We ran N12 on Ga$_3$SiCN$_3$ [Pm, monoclinic] and found that its theoretical widest gap near the Fermi level is 2.780 eV and its theoretical gap between filled and empty levels is 2.780 eV.
When a Br-for-S substitution (Br$_{\mathrm{S}}$) (next to 3 Mo) in WMoS$_2$Te$_2$ [R3m, rhombohedral] (1/8 substitution) is calculated with DFT-HSE06, the theoretical widest gap near the Fermi level is 0.471 eV and the theoretical gap between filled and empty levels is 0.000 eV.
We ran DFT-HSE06 on Pb6SnS7 [Immm] and found that its theoretical widest gap near the Fermi level is 0.610 eV and its theoretical gap between filled and empty levels is 0.610 eV.
We ran GW (G0W0@r2SCAN) on Mg2Pb5S7 [C2/m] and found that its theoretical widest gap near the Fermi level is 0.561 eV and its theoretical gap between filled and empty levels is 0.561 eV.
We ran HSE06+D3(BJ) on a neutral vacant Br site (Va$_{\mathrm{Br}}$) (2-fold site) in tellurium tetrabromide [C2/c, monoclinic] (cell size N$_{atoms}$ = 30) (remark: doubtful) and found that its theoretical widest gap near the Fermi level is 1.340 eV.
When chalcostibite CuSbS2 [Pnma] is calculated with TASK, the theoretical widest gap near the Fermi level is 1.278 eV and the theoretical gap between filled and empty levels is 1.278 eV. When it is measured, the band gap is 1.5 eV.
We ran DFT-HSE06 on Cr$_2$S$_3$Se [P3m1, trigonal] and found that its theoretical widest gap near the Fermi level is 0.628 eV and its theoretical gap between filled and empty levels is 0.628 eV.
We ran WC on Ba3SiO5 [I4/mcm] and found that its theoretical widest gap near the Fermi level is 3.447 eV and its theoretical gap between filled and empty levels is 3.447 eV.
When Cu substituting for Ni in LiZrNiIn [F-43m] (1 in 8) is calculated with HISS, the theoretical widest gap near the Fermi level is 0.566 eV and the theoretical gap between filled and empty levels is 0.000 eV.
When a S-for-Br substitution (S$_{\mathrm{Br}}$) in K$_4$OBr$_2$ [I4/mmm, tetragonal] (1/10 substitution) is calculated with r2SCANh (remark: doubtful: a hybrid seldom loses a moment, so this one has probably kept a false state from its start), the theoretical widest gap near the Fermi level is 2.449 eV, the theoretical gap between filled and empty levels is 0.000 eV, the net spin moment of the cell is 0.000 μB and the largest spin moment on one atom is 0.187 μB.
We ran HSE06+D3(BJ) on a Sb-for-Te substitution (Sb$_{\mathrm{Te}}$) (next to 1 Hg and 3 Zn) in HgZnSTe [P2, monoclinic] (1/6 substitution) and found that its theoretical widest gap near the Fermi level is 1.082 eV and its theoretical gap between filled and empty levels is 0.000 eV.
When Y substituting for Ti in ramsdellite TiO2 [Pnma] (1 in 8) is calculated with DFT-PBEsol (remark: doubtful), the theoretical widest gap near the Fermi level is 2.226 eV. As measured, undoped TiO2 (phase not stated) has a band gap of 3.0 eV (bulk).
We ran MS1 on In$_4$Ga$_2$AlP$_7$ [Cm, monoclinic] and found that its theoretical widest gap near the Fermi level is 1.595 eV and its theoretical gap between filled and empty levels is 1.595 eV.
We ran PBE0 on SrGa$_4$O$_7$ [C2/c, monoclinic] and found that its theoretical widest gap near the Fermi level is 5.051 eV and its theoretical gap between filled and empty levels is 5.051 eV.
We ran r2SCAN+D4 on a Rb-for-Ba substitution (Rb$_{\mathrm{Ba}}$) (site 1 of 2) in Ba$_2$ZnO$_3$ [C2/c, monoclinic] (1/8 substitution) and found that its theoretical widest gap near the Fermi level is 3.540 eV and its theoretical gap between filled and empty levels is 0.000 eV.
When a Ge-for-N substitution (Ge$_{\mathrm{N}}$) (next to 1 Al and 3 Ga) in Ga$_5$AlN$_4$P$_2$ [P3, trigonal] (1/12 substitution) is calculated with CAM-B3LYP, the theoretical widest gap near the Fermi level is 3.188 eV, the theoretical gap between filled and empty levels is 3.188 eV, the net spin moment of the cell is 1 μB and the largest spin moment on one atom is 0.219 μB.
When RbLiZnSe2 [I-4m2] is calculated with r2SCANh, the theoretical widest gap near the Fermi level is 3.041 eV and the theoretical gap between filled and empty levels is 3.041 eV.
We ran DFT-r2SCAN on a Cd-for-Au substitution (Cd$_{\mathrm{Au}}$) in LiAuP$_2$ [C2/m, monoclinic] (1/12 substitution) and found that its theoretical widest gap near the Fermi level is 0.331 eV and its theoretical gap between filled and empty levels is 0.000 eV.
When a P-for-In substitution (P$_{\mathrm{In}}$) in chalcopyrite silver indium selenide (1/10 substitution) is calculated with DFT-HSE06, the theoretical widest gap near the Fermi level is 0.976 eV and the theoretical gap between filled and empty levels is 0.976 eV. When undoped AgInSe2 (chalcopyrite, I-42d) is measured, the band gap is 1.2 eV (298 K).
We ran DFT-PBEsol on neutral H at an interstitial site (H$_{\mathrm{i}}$) in Al$_7$P$_3$As$_4$ [P1, triclinic] (cell size N$_{atoms}$ = 28) and found that its theoretical widest gap near the Fermi level is 1.039 eV and its theoretical gap between filled and empty levels is 0.000 eV.
When a neutral vacant O site (Va$_{\mathrm{O}}$) (site 3 of 4) in MgZn$_7$O$_8$ [C2, monoclinic] (cell size N$_{atoms}$ = 32) is calculated with WC, the theoretical widest gap near the Fermi level is 1.738 eV and the theoretical gap between filled and empty levels is 1.738 eV.
We ran HSE06+D3(BJ) on an As-for-Te substitution (As$_{\mathrm{Te}}$) (3-fold site) in rhombohedral bismuth telluride (1/21 substitution) and found that its theoretical widest gap near the Fermi level is 0.573 eV and its theoretical gap between filled and empty levels is 0.000 eV. Measurements on undoped Bi2Te3 (rhombohedral tetradymite, R-3m) find a band gap of 0.15 eV (spectroscopy).
When a neutral vacant Mn site (Va$_{\mathrm{Mn}}$) in double perovskite CrMn$_2$SbO$_6$ (cell size N$_{atoms}$ = 40) is calculated with DFT-HSE06 (remark: not the ground state; doubtful), the theoretical widest gap near the Fermi level is 1.541 eV.
We ran DFT-HSE06 on Ba$_3$In$_2$O$_5$Cl$_2$ [I4/mmm, tetragonal] and found that its theoretical widest gap near the Fermi level is 2.930 eV and its theoretical gap between filled and empty levels is 2.930 eV.